First-principles data

BAl₂P₂As (space group Imm2), (100) facet, 5.5 Å thin film
functional: PBE0@PBE
theoretical smallest direct gap: 1.810 eV

rock-salt CaSe (space group Fm-3m)
functional: r²SCAN
lattice constant a: 5.943 Å
density: 3.767 g/cm³
mean distance to the nearest neighbour: 2.971 Å
shortest distance between two atoms: 2.971 Å
experiment: a = 5.91 Å (host lattice for dilute Eu2+ doping), density 3.82 g/cm³

hafnium diboride, (112̄0) surface slab, ≈8 Å thick, Hf → Sc substitution at the outermost Hf sites
functional: PBEsol
density of states within about 0.2 eV of the Fermi level: 0.384 states/eV per atom

KSnAs (space group P6₃mc), (101̄0) facet, 10.7 Å thin film
functional: HSE06
theoretical band gap: 0.0 eV
experiment: bulk KSnAs (P63mc): optical gap 0.65 eV (from a Tauc plot for an indirect gap, at an unstated temperature, by diffuse reflectance)

cubic mercury telluride (space group F4̄3m), Bi incorporated on the Te sublattice (Bi(Te)), Bi doping level: 25%
functional: PBE
remark: doubtful
net spin moment of the cell: 0.285 μB
largest spin moment on one atom: 0.058 μB

In₂AlAs₃ (space group P3m1), (112̄0) facet, 8.5 Å thin film
functional: r²SCAN
remark: doubtful: it includes the strain energy of another functional's geometry
surface energy: 0.6 J/m2

ordered Hf₀.₇₅Zr₀.₂₅N (space group Pm3̄m)
functional: PBEsol
density of states within about 0.4 eV of the Fermi level: 0.279 states/eV per atom

alpha-cristobalite silica, neutral H interstitial defect (Hᵢ), 24-atom supercell, Si-rich conditions
functional: PBEsol
formation energy: 2.4 eV